First-principles data

- Ni₅Au (P4/mmm, no. 123): r²SCAN ΔEf 0.10 eV per atom
- LaRuRhP₂ (I4̄m2, no. 119): LAK ΔEf -1.14 eV per atom
- In₂PbI₅Cl (P1, no. 1): r²SCAN ΔEf -0.85 eV per atom
- V2SnPtS8 (P3m1): optB88-vdW (remark: doubtful: it includes the strain energy of another functional's geometry) ΔEf -0.72 eV per atom
- ZrV₂S₃Se₃ (P3m1, no. 156): HSE06+D3(BJ) ΔEf -1.13 eV per atom
- TiZnSi (Cmcm, no. 63): r2SCAN+SOC ΔEf -0.35 eV per atom
- CuInS₂ (P3m1, no. 156): vdW-DF2 ΔEf -0.55 eV per atom [measured: CuInS2 (I-42d): formation enthalpy = -222 kJ/mol (give or take 0.034, from 902 to 1,110 K, by Knudsen-cell mass spectrometry)]
- Ba₂SnF₆ (Immm, no. 71): r²SCAN ΔEf -3.54 eV per atom
- TaMnIrNi (Pmmm, no. 47): MACE-MPA-0 (machine-learned potential) ΔEf -0.40 eV per atom
- CuZnGaSe₃ (Cm, no. 8): r²SCAN ΔEf -0.65 eV per atom
- Sn3PbS2Se2 (C2/m): MACE-MPA-0 (machine-learned potential) ΔEf -0.45 eV per atom
- Na₂YSbTe₄ (P2/m, no. 10): rSCAN (remark: doubtful: it includes the strain energy of another functional's geometry) ΔEf -1.04 eV per atom
- TaB₂F₈ (C2/m, no. 12): mBEEF (remark: doubtful: it includes the strain energy of another functional's geometry) ΔEf -2.43 eV per atom
- PdIrGeSi (P4mm): HSE06 ΔEf -0.34 eV per atom
- Ge7C (Pm): r²SCAN ΔEf 0.30 eV per atom
- InGaAsSb (Cc): HSE06 ΔEf -0.31 eV per atom